DFT results

Formula  Symmetry  Case  expt.  Functional  Remark  Result
calcium hexaboride  Pm-3m  -  band gap 1.15 eV (cubic hexaboride, single crystal, ARPES combined with RIXS and x-ray absorption)  HSE06+D3  -  calculated band gap Eg 0.33 eV
molybdenum diiodide  Cmce  -  volume 34.64 Å³/atom (diffraction)  PBEsol  -  V/N 35.5 Å³/atom
rock-salt hafnium monocarbide  -  -  formation enthalpy -55 kcal/mol (cubic face-centered)  LDA  -  formation energy from the elements -1.02 eV/atom
thorium oxytelluride  P4/nmm  -  volume 21.27 Å³/atom (100 K, diffraction)  revPBE  it relaxed far from the starting structure  V/N 33.7 Å³/atom
tetragonal potassium dioxide  -  -  -  HSE06+D3  -  calculated band gap Eg 2.25 eV
chalcopyrite CdSnAs2  I-42d  -  Debye temperature 234 K (from data near 4 K, thermal conductivity)  HSE06+D3  -  Debye characteristic temperature 240 K
chromic oxide  R-3c  -  bulk modulus 238 GPa (eskolaite, isothermal)  r2SCAN+D3  -  compression modulus 238 GPa
α-potassium hydrogen fluoride  I4/mcm  -  formation enthalpy -920 kJ/mol (298 K)  HSEsol  -  formation energy from the elements -2.40 eV/atom
cubic praseodymium dihydride  -  -  formation enthalpy -200 kJ/mol (single crystal, 298 K)  r²SCAN  -  formation energy from the elements -0.72 eV/atom
Heusler Co2TiAl  Fm-3m  -  -  AM05  -  V/N 11.9 Å³/atom
galena (lead sulphide)  -  geometry from r2SCAN plus rVV10 nonlocal correlation  band gap 0.42 eV (300 K)  r2SCAN+rVV10 with independent particles and HSE06's gap, where absorption reaches 1 per μm  -  calculated optical gap E_opt 0.94 eV
Sr2(VO)3(SeO3)5  Pnma  -  -  revPBE  it relaxed far from the starting structure  formation energy from the elements -1.54 eV/atom
B1 magnesium sulphide  -  -  zone-centre TO phonon 237 cm⁻¹ (NaCl type)  RPBE  -  TO phonon frequency at Γ 210 cm⁻¹
α-Sb5O7I  -  -  volume 19.20 Å³/atom (diffraction)  revPBE  it relaxed far from the starting structure  V/N 25.4 Å³/atom
Ti2InC  P63/mmc  -  -  HSE06  -  shear modulus of a randomly oriented polycrystal 113 GPa; effective isotropic Young modulus Y 268 GPa; Poisson's ratio (polycrystalline average) 0.189; elastic stiffness c11 325 GPa; elastic stiffness c12 73.4 GPa; elastic stiffness c13 56.2 GPa
A15 Ti3Au  -  -  -  optB86b-vdW  -  spin moment of titanium 0.00 Bohr magnetons